Calculated properties

Formula	Symmetry	System	experiment	Theory	Volume [Å³/atom]
GeN₈Si₄Sn	P1, #1	-	-	SevenNet-l3i5 (machine-learned potential)	11.0
B₂NP	Cmm2, #35	-	-	PBE+D3(BJ)	12.6
IrO₄Ti	P2₁/c, #14	-	-	PBEsol+U	10.7
C₂TaW	R3̄m, #166	-	-	PET-OMat-S (machine-learned potential)	10.8
KNbSe₃	R3m, #160	at 3 GPa	-	r²SCAN	26.0
SrRuO3	I4/mcm	-	SrRuO3 (Pnma): volume 12.08 Å³/atom (diffraction)	PBEsol	11.9
C₉GeSn₆	R3m, #160	-	-	PET-MAD-S 1.6 (machine-learned potential)	15.2
anatase O₂Ti	I4₁/amd, #141	-	volume 11.37 Å³/atom (298 K, diffraction)	r²SCAN	11.4